Within r2SCAN+SOC, monoclinic ordered Mo$_{0.75}$W$_{0.25}$O$_{3}$ (space group Cm, monoclinic) is found to have an atomic volume of 14.1 Å³ per atom.

Within rev-vdW-DF2, monoclinic CdN$_{6}$ (space group C2, monoclinic) is found to have an atomic volume of 14.1 Å³ per atom.

Within rVV10, tetragonal CoNi$_{2}$Ga (space group P4/mmm, tetragonal) (uniaxial [001] strain of -3%) is found to have an atomic volume of 11.7 Å³ per atom.

rhombohedral BeZn$_{4}$S$_{4}$Te (space group R3m, rhombohedral) was studied in DFT (PBEsol), where its atomic volume equals 19.8 Å³ per atom.

Within rSCAN, cubic MgZrRhZn (space group F-43m, cubic) is found to have an atomic volume of 16.8 Å³ per atom.

trigonal RbCdIrCl$_{6}$ (space group P312, trigonal) was studied in DFT (PBEsol), where its atomic volume equals 29.3 Å³ per atom.

Within PET-OMAD-S+D3(BJ) (machine-learned potential), orthorhombic MgCd$_{2}$Zn$_{3}$S$_{6}$ (space group Pmm2, orthorhombic) is found to have an atomic volume of 20.9 Å³ per atom.

trigonal ordered TiS$_{0.5}$SeTe$_{0.5}$ (space group P3m1, trigonal) was studied in BEEF-vdW, where its atomic volume equals 24.5 Å³ per atom.

Within PET-MAD-S 1.6 (machine-learned potential), tetragonal BaO$_{2}$ (uniaxial [100] strain of -1%) is found to have an atomic volume of 16.4 Å³ per atom. In experiments on unstrained BaO2 (I4/mmm), the volume is 16.52 Å³/atom (diffraction).

Within r2SCAN+D3(BJ), tetragonal Ba$_{2}$LaO$_{3}$F (space group P4/nmm, tetragonal) is found to have an atomic volume of 20.5 Å³ per atom.

Within DFT (PBEsol), monoclinic Y$_{6}$C$_{3}$Se$_{2}$S (space group C2/m, monoclinic) (ε$_{biax}$ = +1.5% in the (001) plane) is found to have an atomic volume of 19.5 Å³ per atom.

Within MACE-MPA-0 (machine-learned potential), monoclinic Au$_{2}$AgSn (space group Pm, monoclinic) (remark: doubtful) is found to have an atomic volume of 20.7 Å³ per atom.

Within r2SCAN+SOC, orthorhombic BaAgAuGa$_{2}$ (space group Imm2, orthorhombic) is found to have an atomic volume of 23.1 Å³ per atom.

ZrTaMo2 (space group Fm-3m) was studied in DFT (PBEsol), where its atomic volume equals 17.1 Å³ per atom.

BaCaSi4 (space group P-3m1) was studied in r2SCAN-L, where its atomic volume equals 23.2 Å³ per atom.

Within TPSS, tetragonal Hf$_{2}$WAu (space group P4/mmm, tetragonal) is found to have an atomic volume of 18.6 Å³ per atom.

MgRhAl (space group P-62m) was studied in DFT (PBEsol), where its atomic volume equals 16.0 Å³ per atom.

Within GFN1-xTB (tight binding), Pb4SnSe2Te3 (space group R3m) (-1.5% biaxial strain in the (0001) plane) is found to have an atomic volume of 27.2 Å³ per atom.

cubic NbCo$_{4}$Ga (space group F-43m, cubic) was studied in DFT (r2SCAN), where its atomic volume equals 11.9 Å³ per atom.

Within MACE-MPA-0 (machine-learned potential), tetragonal Ag$_{2}$CdGeS$_{4}$ (space group I-4, tetragonal) is found to have an atomic volume of 23.8 Å³ per atom.

Within HISS, orthorhombic CuPdSn$_{8}$ (space group C222, orthorhombic) is found to have an atomic volume of 23.7 Å³ per atom.

Within r2SCAN+rVV10, trigonal Ti$_{2}$W$_{3}$S$_{4}$Se$_{6}$ (space group P3m1, trigonal) is found to have an atomic volume of 20.0 Å³ per atom.

Within DFT (PBEsol), CaMn2Ge2 (space group Fmmm) is found to have an atomic volume of 16.7 Å³ per atom. In the lab, CaMn2Ge2 (I4/mmm) shows a volume of 18.92 Å³/atom (diffraction).

rhombohedral Cu$_{5}$Sn (space group R32, rhombohedral) was studied in DFT (PBEsol), where its atomic volume equals 13.0 Å³ per atom.